Simulation summary

Task: estimate the r²SCAN result for a freestanding sheet of InS (indium(II) sulfide) (uniaxial ΔL/L0 = +0.8% along the in-plane direction orthogonal to a shortest lattice vector) (remark: doubtful).
Answer: hole effective mass (harmonic mean over directions) 3.732 m0

Q: What does r²SCAN give for Nb₂O₁₀TaV (Pm, No. 6) (at 3 gigapascals)?
A: The mean atomic volume is 12.6 Å³/atom.

Task: estimate the LDA result for Co₂RuSi₃ (P4/mmm, No. 123).
Answer: density of states within about 0.2 eV of the Fermi energy 0.518 states/eV per atom

Task: estimate the r²SCAN result for Na₂Ni₂O₇Sb₂ (C2/m, No. 12).
Answer: magnetization M 0.00 μ_B/atom

Task: estimate the PBE result for NbRu₃Ta₂ (P4/mmm, No. 123) (-1% isotropic strain within the (001) plane).
Answer: density of states within about 0.2 eV of the Fermi energy 0.794 states/eV per atom, energy difference ΔE with respect to the unstrained lattice 3.695 meV atom⁻¹ and mean in-plane stress (negative in compression) -3.431 GPa

Q: What does rev-vdW-DF2 give for ordered Sn₀.₂₅Ge₀.₇₅Se (Pm, No. 6)?
A: The electron effective mass is 0.23 m0.

Task: estimate the r²SCAN result for ordered Hf₁.₅Zr₀.₅N (Amm2, No. 38) (at 15 gigapascals).
Answer: distance from zirconium to the furthest atom in its first coordination sphere 2.233 angstrom and dilatation ΔV/V -6.281 %

Q: What does PBE give for CoFe₂Zn (P4/mmm, No. 123)?
A: The crystallographic density Dx is 8.172 g/cm^3, the average distance from each atom to its closest neighbor is 2.559 angstrom, the a-axis lattice constant is 3.619 angstrom, the c is 3.661 angstrom and the mean distance d_avg of the 12 nearest atoms from the Zn site is 2.569 angstrom.

Task: estimate the PBEsol result for ScNbO4 (P21).
Answer: bulk modulus B 198 GPa

Q: What does SevenNet-0+D3(BJ) (machine-learned potential) give for BeCdSe₂Te₂Zn₂ (Cmm2, No. 35)?
A: The bulk modulus B is 56 GPa.

Q: What does rev-vdW-DF2 give for MoO₆Te (Pmn2₁, No. 31) ((010) biaxial strain, ε∥ = -1.5%, ε⊥ = 0)?
A: The energy difference ΔE with respect to the unstrained lattice is 5.504 meV atom⁻¹ and the mean in-plane stress (negative in compression) is -4.576 GPa.

Q: What does rigid-ion Morse (force field) give for argutite (germanium oxide) (+0.5% isotropic strain within the (001) plane)?
A: The energy difference ΔE with respect to the unstrained lattice is 0.721 meV atom⁻¹ and the mean in-plane stress (negative in compression) is 2.428 GPa.

Task: estimate the PET-MAD-S 1.6 (machine-learned potential) result for fluorite-type CoSi2 (Fm-3m).
Answer: shear modulus (VRH average) 62.19 GPa, E_VRH 165.7 GPa, C11 219.8 GPa, C12 137.4 GPa and C44 81.97 GPa
Experimentally, CoSi2 (Fm-3m) has a Young's modulus of 160 GPa, a C11 of 225 GPa (single crystal, 298 K, ultrasonic), a C12 of 138 GPa (single crystal, 298 K, ultrasonic) and a C44 of 84 GPa (single crystal, 298 K, ultrasonic).

Task: estimate the EAM (force field) result for orthorhombic Ni₃Ta.
Answer: mean atomic volume 11.9 Å³/atom
Experiment gives it a volume of 12.22 Å³/atom (diffraction).

Q: What does PBEsol give for N₃Nb₂Ta (P6̄m2, No. 187) (-3% isotropic strain within the (0001) plane)?
A: The mean atomic volume is 10.1 Å³/atom.

Task: estimate the HSE06@PBE result for a freestanding sheet of ordered W₀.₅Mo₀.₅O₃ (biaxial in-plane strain ε = +1.6%) (remark: doubtful).
Answer: IP 9.44 eV

Task: estimate the LDA result for ordered HfSn₀.₅Si₀.₅O₄ (I4̄m2, No. 119) ((001) biaxial strain, ε∥ = +3%, ε⊥ = 0).
Answer: hole effective mass (harmonic mean over directions) 3.008 m0, energy difference ΔE with respect to the unstrained lattice 28.85 meV atom⁻¹ and mean in-plane stress (negative in compression) 12.20 GPa

Task: estimate the PBE result for AgAl₂PtRu₂ (P4mm, No. 99) (with the lattice vectors of Ru₂PtCuAl₂).
Answer: density of states within about 0.2 eV of the Fermi energy 0.532 states/eV per atom, spin polarization around the Fermi energy 6.24 % and largest on-site spin moment 1.225 Bohr magnetons

Task: estimate the SevenNet-l3i5 (machine-learned potential) result for L12 Ga₃Sc.
Answer: mean atomic volume 17.5 Å³/atom
Experimentally, it has a volume of 17.17 Å³/atom (diffraction).

Task: estimate the PBE result for ordered CoGe₀.₅Si₀.₅ (P2₁/c, No. 14).
Answer: ΔEf -0.37 eV/atom

Task: estimate the PBE0@PBE result for 14H-carborundum ((0001) biaxial strain, ε∥ = +1.6%, ε⊥ = 0).
Answer: calculated band gap 3.27 eV
Measurements on unstrained SiC (6H, P63mc) find a band gap of 2.9 eV (300 K, indirect).

Task: estimate the PBEsol result for LiTiSe2 (P-3m1) (on the lattice of LiTiS2).
Answer: density of states within about 0.2 eV of the Fermi energy 0.431 states/eV per atom, Fermi-surface average of vF 4.533 10⁵ m/s, ħω_p (directional average) 4.147 eV, in-plane Drude plasma frequency 4.633 eV, Drude plasma frequency for light polarized along c 2.945 eV and directionally averaged resistivity–mean free path product 14.04 10⁻¹⁶ Ω m²

Task: estimate the LDA result for Pt₃SSe₄Te (Cm, No. 8).
Answer: mean atomic volume 20.3 Å³/atom

Task: estimate the PBE result for Ti4Ni3P8 (P-4m2).
Answer: a-axis lattice constant 3.479 angstrom, c 16.89 angstrom, crystallographic density Dx 4.999 g/cm^3 and average distance from each atom to its closest neighbor 2.382 angstrom